DFT (r2SCAN) gives HgSr₂AsSb (Cmc2₁, #36) an average volume per atom of 31.3 Å^3/atom.

r²SCAN+SOC gives Al₂MoNb (P4mm, #99) an average volume per atom of 16.2 Å^3/atom.

MACE-MPA-0+D3(BJ) (machine-learned potential) gives MoWSSe₃ (P2₁/m, #11) an average volume per atom of 20.0 Å^3/atom.

DFT-PBEsol gives AlGaP₂ (P2₁/m, #11) an average volume per atom of 20.6 Å^3/atom.

r²SCAN+rVV10 predicts that CrLaCl₅F (I4mm, #107) has an average volume per atom of 30.0 Å^3/atom.

SevenNet-l3i5 (machine-learned potential) predicts that La2GaTe (Cmcm) has an average volume per atom of 31.4 Å^3/atom.

PET-OMAD-S (machine-learned potential) gives Pd₂PtZr (P4/mmm, #123) an average volume per atom of 15.7 Å^3/atom.

DFT-PBEsol gives InAlGaP3 (Cm) an average volume per atom of 22.1 Å^3/atom.

DFT-PBEsol gives LiCu8 (C2/m) an average volume per atom of 11.3 Å^3/atom.

SevenNet-l3i5 (machine-learned potential) predicts that Ti₅C₄O (Immm, #71) has an average volume per atom of 10.2 Å^3/atom.

DFT (r2SCAN) gives PdMn₂Hf₃ (P4/mmm, #123) an average volume per atom of 16.3 Å^3/atom.

PET-OMat-S (machine-learned potential) predicts that AlFe₆Si₅ (Immm, #71) has an average volume per atom of 10.6 Å^3/atom.

MACE-MPA-0 (machine-learned potential) predicts that RuFeTa₆ (C2/m, #12) has an average volume per atom of 16.7 Å^3/atom.

DFT-PBEsol predicts that Zr4CoNi3Bi4 (P-43m) has an average volume per atom of 19.7 Å^3/atom.

DFT-PBEsol gives AuPt₂La₂ (P4/mbm, #127) an average volume per atom of 23.0 Å^3/atom.

DFT-PBEsol gives SnAuAgSrS₄ (C2, #5) an average volume per atom of 23.8 Å^3/atom.

DFT-PBEsol gives UB₂ (P6/mmm, #191) an average volume per atom of 10.7 Å^3/atom. When UB2 (P6/mmm) is measured, the volume is 11.28 Å³/atom (diffraction).

PET-OMat-S (machine-learned potential) predicts that KHSe₃ (P1̄, #2) (remark: doubtful: it relaxed to a cell whose proportions differ from the given one's by over 8%) has an average volume per atom of 30.5 Å^3/atom.

DFT (r2SCAN) gives Si₄AsN₃O₂ (P1, #1) an average volume per atom of 13.5 Å^3/atom.

PET-OMat-S (machine-learned potential) gives HfScMg (P4/nmm, #129) an average volume per atom of 23.0 Å^3/atom.

MEAM (force field) gives Fe3Al5 (P4/mmm) an average volume per atom of 13.5 Å^3/atom.

DFT (r2SCAN) gives Al₄CuTi₅ (P4/mmm, #123) an average volume per atom of 15.6 Å^3/atom.

DFT-PBEsol gives Sn₄Co (P4/nbm, #125) an average volume per atom of 21.6 Å^3/atom.

rVV10 gives HgSnSe₂ (R3m, #160) an average volume per atom of 31.7 Å^3/atom.